Simulation summary

crystal  space group  system  method  computed electronic band gap [eV]  measured
BaCaPdAg  C2  -  hybrid DFT (HSE06)  0.00  -
Cu2HgSiSeSTe2  Cm  -  hybrid DFT (HSE06)  1.10  -
Ba2Ag2HfS5  P-1  -  optB88-vdW  0.29  -
CaNiAl  Pbcm  (010) slab, 15.0 Å film  DFT (r2SCAN)  0.00  -
CaMgAu2  R-3m  (10-10) slab, 9.4 Å film  hybrid DFT (HSE06)  0.00  -
Mg2HgZn2Se5  R3m  (11-20) slab, 8.3 Å film  HSE03  2.35  -
SrLaAgSe3  P2_1/m  (100) slab, 15.3 Å film  HISS+SOC  2.30  -
Ru2IrO6  -  (0001) slab, about 8 Å thick ({111} on the underlying cubic axes)  PBEsol+DMFT  0.00  -
Y3AlSe2  Immm  (001) slab, 6.3 Å film  DFT (LDA)  0.00  -
VWRh4  P2/m  -  HISS+SOC  0.00  -
BiGaTeO6  P312  (11-20) slab, 10.4 Å film  HSEsol+SOC  3.32  bulk BiGaTeO6 (P312): band gap 3.49 eV (298 K, UV-vis diffuse reflectance)
Li2O (lithium oxide)  Fm-3m  (110) slab, 4.9 Å film  vdW-DF3-opt1  3.05  bulk Li2O (Fm-3m): optical gap 6.6 eV (optical absorption)
MgHfPtPd  F-43m  (110) slab, 4.6 Å film  HISS  0.00  -
NiAs-type barium oxide  -  (11-20) slab, 15.0 Å film  HSEsol  2.18  bulk BaO (Fm-3m): band gap 4.2 eV (single crystal)
Ca2Ga3Al  Cm  (010) surface, 9.0 Å film  hybrid DFT (HSE06)  0.00  -
Rb2PdI6 (rubidium hexaiodopalladate)  I4/m  (101) slab, 19.0 Å film  hybrid DFT (HSE06)  1.07  -